Calculated properties

cubic dipotassium monosulfide (K2S) [#225] was studied in GGA-PBEsol, where its lowest optical phonon at the zone centre (negative if imaginary) equals 128.3 cm⁻¹. Within GGA-PBEsol, hcp Hf [P63/mmc] (+2% biaxial strain in the (0001) plane) is found to have a strain normal to the (0001) plane of -1.326 %. rhombohedral VTiC [#160] (in the ZrTiC lattice) was studied in r2SCAN meta-GGA, where its resistivity from phonons at 300 K (in the basal plane) equals 59.54 μΩ cm, its resistivity from phonons at 300 K (along c) equals 61.29 μΩ cm, its electron-phonon coupling constant λ equals 0.724 and its electrons' mean free path at 300 K equals 1.815 nm. Within GGA-PBE, B2 WMo [#221] is found to have a volume of 16 Å³/atom. When unstrained ZnS (P63mc) is measured, the electron mass is 0.28 m_e (experimental value quoted from Madelung's 1992 compilation). Within r2SCAN meta-GGA, wurtzite ZnS [P63mc] (-2% biaxial strain in the (11-20) plane) is found to have a mean electron effective mass of 0.21 m_e. When AgAlS2 (P3m1) is measured, the volume is 18.14 Å³/atom (diffraction). trigonal silver thioaluminate (AgAlS2) [#156] was studied in MACE-MPA-0 (machine-learned potential), where its volume equals 19 Å³/atom. Within GGA-PBE, trigonal SrMg2Bi2 [#164] is found to have a volume of 33 Å³/atom. hexagonal molybdenum monoboride (MoB) [#187] (in the MoC lattice) was studied in GGA-PBEsol, where its density of states within about 0.2 eV of the Fermi level equals 0.813 states/eV per atom and its mean Fermi velocity equals 4.638 10⁵ m/s. In experiments on Ir (Fm-3m), the product of resistivity and mean free path is 3.8 10⁻¹⁶ Ω m² (film, 295 K, by Fuchs' model, Fuchs-Sondheimer fit of resistivity against thickness). Within GGA-PBEsol, iridium (Ir) ([001], [110] shear strain component = +5.4%) is found to have a density of states within about 0.2 eV of the Fermi level of 0.912 states/eV per atom, a mean Fermi velocity of 7.814 10⁵ m/s, a Drude plasma energy (mean over directions) of 10.77 eV, a resistivity times mean free path, ρλ (mean over directions) of 3.648 10⁻¹⁶ Ω m², an energy relative to the unstrained cell of 37.46 meV/atom and a shear stress of 15.77 GPa. Measurements on TiH2 (I4/mmm) find a formation enthalpy of -144.3 kJ/mol, or -0.4985 eV/atom (298.15 K). Within PET-OMat-S (machine-learned potential), epsilon-TiH2 [I4/mmm] is found to have a formation energy of -0.5 eV/atom. rhombohedral B2PSb [#160] was studied in GW (G0W0@PBE), where its theoretical band gap equals 0.8 eV. Within r2SCAN meta-GGA, double perovskite Cs2AgAsBr6 is found to have a Poisson's ratio (Hill average) of 0.309, a longitudinal speed of sound in a polycrystal of 3.045 km/s, a transverse speed of sound in a polycrystal of 1.600 km/s and an elastic Debye temperature of 166.2 K.